Simulation summary

## K2LiNbO4 (C2/m)
DFT-r2SCAN results
electron effective mass: 0.59 m0

## LaO5Pu (C2/c)
DFT-r2SCAN results
electron effective mass: 3.70 m0

## CaO6Sr2W (C2/m)
DFT-r2SCAN results
electron effective mass: 1.10 m0

## MgGeN2 (magnesium germanium nitride) (I-42d)
DFT-r2SCAN results
electron effective mass: 0.26 m0

## Be2H8LiNd (P-3)
DFT-r2SCAN results
electron effective mass: 0.76 m0

## C16H14CdN4O2Se2 (P21/c)
r²SCAN+rVV10 results
electron effective mass: 2.80 m0

## C22H24N4O4Zn (P-1)
r²SCAN+rVV10 results
electron effective mass: 5.30 m0

## Ag2Br6TlY (R3)
r²SCAN+rVV10 results
electron effective mass: 0.60 m0

## AgVO3 (Cmcm)
DFT-r2SCAN results
electron effective mass: 1.50 m0

## CeCsO7Ta2 (P4/mmm)
r²SCAN+U results
electron effective mass: 0.56 m0

## AgLaSe2SrTe (Cmcm)
r²SCAN+rVV10 results
electron effective mass: 0.92 m0

## beta-Ag8Se6Sn
DFT-r2SCAN results
electron effective mass: 0.10 m0
experiment: electron mass 0.2 m_e (300 K, density-of-states mass from Seebeck and Hall data)